Mn5Ga2B2 [Cmce, no. 64] / r²SCAN / mean atomic volume: 11.5 Å³/atom
NaLiCaI4 [P4122, no. 91] / PBEsol ΔSCF, scaled to measurement / est. first 4f-to-5d transition energy of Ce(III) in absorption: 3.30 eV
K2Ta3Ru8In2Sn5 [P-4m2] / r²SCAN+rVV10 / mean atomic volume: 22.6 Å³/atom
Hf3TiPoTe(001) slab [P4mm, no. 99] / r²SCAN+D4 / surface formation energy: 0.16 J/m²
Hg2TeS [R3m], (11-20) surface / r²SCAN (remark: on (11−20), next to Hg and S) / kinetic barrier to dissociative adsorption of H2 gas with the r2SCAN meta-GGA: 0.87 eV / r2SCAN dissociative adsorption energy of H2 (adjacent fragments): 0.27 eV / TS energy for H2 bond scission calculated with the r2SCAN meta-GGA: 0.87 eV
Si15As16P2S15 [P1] / G0W0 with spin-orbit coupling / theoretical E_gap: 1.17 eV
Hf2Nb2C3As [P63/mmc, no. 194] / GGA-PBEsol / D_calc: 10.39 g/cm³ / E_compound − E_competing phases: 14 meV atom⁻¹ / Fermi-level density of states: 0.51 per eV per atom
Mg2S2Cl3 [P-1, no. 2] / r²SCAN+rVV10 / STH level depth: 1.64 eV / EST (hole): 0.87 eV
Ba3ZnO4 [I-43d, no. 220] / HSE / theoretical minimum vertical gap between the valence and conduction bands: 4.43 eV
Heusler Co2TiAl [Fm-3m] / r²SCAN / shear modulus: 123 GPa / E-modulus: 299 GPa
VW4Ge3(001) slab [I4/mcm, no. 140] / r²SCAN / surface formation energy: 1.91 J/m²
In3GaSb4 [P-43m], (210) surface / r²SCAN+rVV10 / surface formation energy: 0.70 J/m²
GdVO4 [I41/amd] / HSE (remark: the magnetic order is undecided) / net spin moment: 0.00 μ_B/atom
HfTa2Co2CuInSn2 [Amm2, no. 38] / r²SCAN / largest atomic magnetic moment: 1.34 μ_B / saturation magnetization: 0.00 T / Fermi-level spin polarization magnitude: 0.00 % / magnetic energy difference ΔE = E_other − EFM (lowest-energy other order): -11 meV per magnetic atom
CsSc2SbTe2(01-12) slab [P-3m1, no. 164] / r²SCAN / surface formation energy: 0.29 J/m²
Er2RhSi3(021) slab [C2221, no. 20] / r²SCAN+rVV10 / electron work function: 3.97 eV